Simulation summary

| Compound | Space group | Case | Theory | Result | experiment |
|---|---|---|---|---|---|
| rhombohedral LaRbSe2 | R-3m | - | HSEsol | calculated E_gap 2.92 eV | - |
| Cr2S3 | Fddd | - | GGA-PBE | crystallographic density Dx 3.79 g cm⁻³; energy above the lowest-energy combination of other phases 47 meV atom⁻¹; cohesive energy per atom 4.17 eV/atom | Cr2S3 (hexagonal): density 3.8 g/cm³ (298 K); Cr2S3 (phase not stated): cohesive energy 4.05 eV per atom (heats of formation) |
| cubic TmNaCs2F6 | Fm-3m | - | GGA-PBE | ΔEf -3.35 eV/atom | - |
| trigonal Ni3AgO2F6 | P-3m1 | - | r²SCAN | mean atomic volume 12.6 Å3/atom | - |
| cubic AuCo4Lu | F-43m | - | r²SCAN | mean atomic volume 13.8 Å3/atom | - |
| monoclinic iron difluoride | C2/m | transition: Curie | r2SCAN+U fit to orders, mean field | mean-field Curie temperature from energy mapping 69 K | - |
| TaTl3Po4 | I-43m | - | r2SCAN+rVV10 | crystallographic density Dx 9.11 g cm⁻³; energy above the lowest-energy combination of other phases 41 meV atom⁻¹; cohesive energy per atom 3.30 eV/atom | - |
| monoclinic PdICl | P2_1/c | - | r2SCAN+rVV10 | magnetic moment 0.00 μ_B/atom | - |
| orthorhombic Al2NiY4La2 | Immm | - | r²SCAN | magnetic moment 0.00 μ_B/atom | - |
| trigonal dithallium oxide | P-3m1 | - | r2SCAN+rVV10 | mean atomic volume 22.8 Å3/atom | Tl2O (R-3m): volume 22.51 Å³/atom (diffraction) |
| trigonal AlScSi2 | P-3m1 | - | r²SCAN | magnetic moment 0.00 μ_B/atom | - |
| orthorhombic tantalum dioxide chloride | Cmcm | - | an optimally tuned hybrid with spin-orbit coupling | calculated E_gap 5.20 eV | - |
| tetragonal PbNi2Sc2 | P4/mbm | - | r²SCAN | incompressibility 103 GPa | - |
| cubic Ti2H3 | Pn-3m | - | r²SCAN | ΔEf -0.49 eV/atom | TiH1.5 (alloy, Fm-3m): formation enthalpy -98.39 kJ/mol (reaction calorimetry with H2 gas at 323 K) |
| tetragonal ZnSrBr4 | I4_1/amd | - | r2SCAN+rVV10 | crystallographic density Dx 3.92 g cm⁻³; energy above the lowest-energy combination of other phases 41 meV atom⁻¹; cohesive energy per atom 3.27 eV/atom | - |
| cubic ZnLi3 | Fm-3m | - | GGA-PBE | magnetic moment 0.00 μ_B/atom | - |
| monoclinic Cr3KO8 | C2/m | - | r²SCAN | crystallographic density Dx 3.03 g cm⁻³; cohesive energy per atom 4.90 eV/atom | - |
| triclinic GdLaI5Br | P1 | - | r²SCAN | crystallographic density Dx 4.37 g cm⁻³; energy above the lowest-energy combination of other phases 23 meV atom⁻¹; cohesive energy per atom 3.71 eV/atom | - |
| UPd2Pb | Fm-3m | - | r²SCAN | ΔEf -0.44 eV/atom | - |
| trigonal AlGaGe2Te2 | P-3m1 | - | r²SCAN | ΔEf -0.32 eV/atom | - |
| hexagonal SnSr2K4As4 | P6_3cm | - | HSE | calculated smallest direct gap 1.18 eV | - |
| EuCO3 | Pmmn | - | r2SCAN+U, with Eu²⁺ and U = 5 eV | lowest-lying empty 4f level position calculated with r2SCAN + Hubbard U 12.5 eV; uppermost filled 4f level position calculated with r2SCAN + Hubbard U 1.7 eV | - |
| tetragonal ZrCrF6 | I4/mmm | - | r2SCAN+U+rVV10 | maximum atomic magnetic moment μ_max 3.15 Bohr magnetons; net magnetization 0.00 T; magnetic energy difference ΔE = E_other − EFM (lowest-energy other order) -1 meV per magnetic atom | - |
| tetragonal Cu2BaGe2 | I4/mmm | - | r²SCAN | magnetic moment 0.00 μ_B/atom | - |